DFT results

With r2SCAN+rVV10, we obtain for (111)-oriented polar orthorhombic ZrO2 (space group Pca2_1) between short-circuited (0001)-oriented ruthenium electrodes (4 cation planes thick, hcp Ru strained to fit the film, abrupt single-domain model, polarization counted from cubic fluorite, at the interface that the polarization points toward) (remark: not checked against measurements) an areal density of O(film)–Ru(electrode) contacts of 6.6 per nm², a smallest interatomic separation between film-side O and electrode-side Ru of 2.03 Å, an average O(film)–Ru(electrode) contact distance of 2.08 Å, an areal density of Zr(film)–Ru(electrode) contacts of 30.6 per nm², a smallest interatomic separation between film-side Zr and electrode-side Ru of 2.95 Å and an average Zr(film)–Ru(electrode) contact distance of 3.35 Å.

With r2SCAN+rVV10, we obtain for the reaction OH* + HCOOH → O2CH* + H2O on methylated amorphous SiO2 (a model of SiOCH), with 2.8 Si-CH3 and 1.4 OH per nm² (1.45 nm² cell) (remark: one patch of a glass that a learned potential made; the slab may have a lower form) a length of the Si-O bond created by the reaction, measured in the product of 1.67 Å.

With ωB97M-V//r2SCAN+rVV10, we obtain for the reaction OH* + MeSO3H → O3SMe* + H2O (surface group's replacement) on hydroxylated (111) surface of MgO with 13.1 bridging OH nm⁻² (surface cell area 0.91 nm²) (remark: not checked against measurements) an E_rxn (separated products vs. separated reactants) of -1.25 eV, an E_rxn with the gaseous product still adsorbed, relative to the separated reactants of -1.78 eV and an energy needed to release the adsorbed product into the gas phase of 0.53 eV.

With optB88-vdW//r2SCAN+rVV10, we obtain for the reaction Ru(tmm)(CO)3 → Ru(tmm)(CO)2* + CO* (Ru(tmm)(CO)3 = tricarbonyl(trimethylenemethane)ruthenium) at a full inhibitor layer of (dimethylamino)trimethylsilane (bound by SiMe3(NMe2) → SiC5H14N* + ½ H2; 1.9 per nm²), less one molecule per cell, on clean Ru(0001) (1.57 nm² surface unit cell) (remark: not checked against measurements) a ΔE_rxn (separated reactants → adsorbed products) of -2.99 eV.

With RPBE, we obtain for C at the coincidence interface of Cu(111) with Ru(0001) (one solute atom per 0.72 nm², matched at 13:12 surface cells, rotated by 16.1°, Ru strained by -2.7% and -2.7%) (remark: the same calculation in r2SCAN missed its lab check; an idealized interface, with no sites tried inside the Ru; the conductor would break within itself first) an effect of solute on work of separation, per solute atom, Rice-Wang (positive = cohesion-enhancing, negative = embrittling), Cu-side fracture surface carrying the solute of 1.82 eV.

Calculations on the gas-phase dissociative electron attachment e⁻ + ZnMe2(PH3) → ZnMe(PH3) + CH3⁻ with B2GP-PLYP-D3(BJ)//ωB97X-D3(BJ) (remark: not checked against measurements) yield a thermochemical threshold E_th(0 K) of 3.14 eV.

Calculations on a Ga atom (bonded to 4 O at 1.82 to 1.88 Å) (the lower in coupling of 2 such) in low-density a-InGaZnO4 model with ρ = 5.24 g·cm⁻³ (defect-free, melt-quenched sample 5) with DFT (r2SCAN) (remark: such values missed their lab check; a learned potential made the glass) yield a ⁷¹Ga C_Q of 12.0 MHz and an EFG tensor asymmetry of 0.23.

With r2SCAN-D4//ωB97X-D3(BJ), we obtain for the gas-phase dipolar dissociation e⁻ + GeH2(AsH3) → GeH2⁻ + AsH3⁺ + e⁻ (remark: not checked against measurements) a thermochemical threshold E_th(0 K) of 9.24 eV.

Calculations on the (210) facet of nickel monoaluminide (NiAl) [No. 221] (outer planes as cut: Al/Ni/Al/Ni at depths of 0.0/0.6/1.3/1.9 Å) with r2SCAN+rVV10//rev-vdW-DF2 (remark: not checked against measurements) yield an E_vac − E_F of 4.42 eV. As measured, NiAl (CsCl structure (B2), Pm-3m) has a work function of 4.81 eV ((110) face, photoemission low-energy cutoff).

Calculations on the band of the umbrella of CH3 bonded to C (mixed with the wag of CH2 bonded to C and N; 3 modes per cell) at the reacting site after the step O-H* + Hf(NEtMe)4 → O-Hf(NEtMe)3* + HNEtMe on Si(100)-(2×1), with one OH and one H on each dimer, and every OH on the same side of the row (1.2 nm² cell) with rev-vdW-DF2 (remark: not checked against measurements; the product may have lower forms) yield an IR intensity per cell with the field normal to the surface of 6.3 km/mol.

With HSE06 on r2SCAN+rVV10 geometries, we obtain for a polar o-phase (Pca21) HfO2 (101) film with 8 layers of metal ions and vacuum on both sides (polarization along c, 1 F⁻ adsorbed on the positive surface and 1 H⁺ on the negative surface per 36 Å² cell) (remark: not checked against measurements; sensitive to the arrangement of H) a vacuum level step across the film (positive-polarization side minus negative-polarization side) of 0.99 eV and a change in ionization potential relative to the bare film (from the bulk VBM, averaged over both surfaces) of -0.19 eV.

With hybrid DFT (HSE06), we obtain for an O vacancy in amorphous In-Ga-Zn oxide (In:Ga:Zn = 2:3:1) (mean over 4 sites with 2 In + 2 Ga around the O site) (remark: a learned potential made the glass; not checked against measurements; the RPA puts such levels lower in energy; some of its traps are shallow in r2SCAN, and may ionise in a larger cell) an E_c − ε(2+/0) of -0.40 eV, a +2/0 defect level depth below the conduction band edge (positive = below E_C), after any hop to a lower-energy site in each charge state of -0.34 eV and an E_CBM − E(+2/0) with both charge states at the same site of 0.17 eV.

Calculations on Al on W's site in free-standing monolayer 2H-WS2 with hybrid DFT (HSE06) (remark: such sites, shapes and spins missed their lab check) yield a total spin moment, charge state -2 of 1 μB, a shortest Al–S interatomic distance at charge -2 of 2.35 Å and a Bader net charge on aluminum in charge state -2 of 2.39 e.

Calculations on diffusion of the Ti self-interstitial along the coincidence interface of C54 TiSi2(001) with Ru(0001) (matched at 1:3 surface cells, rotated by 29.9°, Ru strained by 2% and 1.4%, with a the shortest axis and c the longest) with DFT (PBEsol) (remark: the same calculation in r2SCAN missed its lab check; an idealized interface; metastable, as the host can rebuild around the defect; the defect's lowest form includes an antisite, and might come apart; a path might leave an antisite behind) yield an E_m along [110] of 1.84 eV, a migration energy barrier for the in-plane direction perpendicular to [110] of 1.84 eV, a migration barrier along the easiest direction, referenced to bulk of 0.75 eV and a migration barrier in the easiest direction minus the bulk's, plus the segregation energy of 0.26 eV.

With r2SCAN with HSE06 band edges, we obtain for an Au-on-Al substitution in CuAu-ordered Ga0.5Al0.5As (alloy with ordered site occupancies, growth conditions best suited to forming the defect, μ_Au − μ_Au(elemental) = 0 eV, μ_Al − μ_Al(elemental) = -1.17 eV) (remark: the defect may not keep this charge in a larger cell; not checked against measurements) a defect formation energy of the +2 charge state for E_F at the valence band edge of 1.95 eV.

Calculations on trisilicon tetranitride (Si3N4) [No. 176] (isostructural with β-Si3N4, shear plane (11-20), shear direction [0001], remaining stresses relaxed) with DFT (r2SCAN) yield a separation of the silicon–nitrogen neighbours most extended by the load when sheared to 17.5% strain of 1.761 Å, a separation of the silicon–nitrogen neighbours most extended by the load when sheared to 21% strain of 1.776 Å, a separation of the silicon–nitrogen neighbours most extended by the load when sheared to 24.5% strain of 1.796 Å, a separation of the silicon–nitrogen neighbours most extended by the load when sheared to 26.2% strain of 1.807 Å and a separation of the silicon–nitrogen neighbours most extended by the load when sheared to 28% strain of 1.827 Å.